Compound, Symmetry, System, Functional, Average volume per atom [Å³ per atom], measured
Ti₄CoCu₈Al₃, P4/mmm, at 4 gigapascals, EAM (force field), 13.7, -
Nb₂TaW₆, C2/m, -, HSE06, 16.4, -
LaFeSi, P4/nmm, "(100) biaxial strain, ε = +3%", optB88-vdW, 20.8, -
Ga₆AlN₃Sb₄, Imm2, -, PET-OMAD-S (machine-learned potential), 19.8, -
SrAg2, P6/mmm, -, PBEsol+D3(BJ), 23.9, SrAg2 (Imma): volume = 25.57 Å³/atom (diffraction)
SnNS₃, R3̄, uniaxially strained by -3.6% along [112̄0], rev-vdW-DF2, 19.8, -
cubic ScPb₂TaO₆, -, at 6 gigapascals, r²SCAN, 13.1, -
CaCuO₂, Cmmm, "(010) biaxial strain, ε = -3%", r²SCAN, 11.1, -